{"compound": "Al2 Ni1", "space_group": "Immm", "method": "MEAM (force field)", "atomic volume [Å³ per atom]": 13.3}
{"compound": "Ca2 Cd1 O3", "space_group": "P-3m1", "method": "DFT-PBEsol", "atomic volume [Å³ per atom]": 13.4}
{"compound": "monoclinic FeAsO4", "space_group": "P21/c", "method": "DFT (r2SCAN)", "remark": "not the ground state", "atomic volume [Å³ per atom]": 12.5, "lab value": "volume 12.36 Å³/atom (diffraction)"}
{"compound": "Hg1 Mg1 Se3 Te1 Zn2", "space_group": "P1", "method": "DFT-PBEsol", "atomic volume [Å³ per atom]": 26.2}